## ZrSe2Br2 (space group P-1, No. 2)
r²SCAN+rVV10 results
volume: 27.9 Å³ per atom

## LaCu3Zn2 (space group Cmcm, No. 63)
r²SCAN results
volume: 16.8 Å³ per atom

## Yb(CH3ON)2(HCO2)3 (space group C2)
r²SCAN results
volume: 9.7 Å³ per atom
experiment: volume 9.70 Å³/atom (293 K, diffraction)

## SrLa2F8 (space group Cm, No. 8)
r²SCAN results
volume: 15.4 Å³ per atom

## Y6AgSe4 (space group Cmcm)
r²SCAN+rVV10 results
volume: 25.1 Å³ per atom

## SrCuMnSe3 (space group P21/m)
r²SCAN results
volume: 22.7 Å³ per atom

## Ca3Mg5 (space group Cmmm, No. 65)
r²SCAN results
volume: 29.1 Å³ per atom

## Tl3Sr2CeSe6 (space group C2/m, No. 12)
r²SCAN+rVV10 results
volume: 30.3 Å³ per atom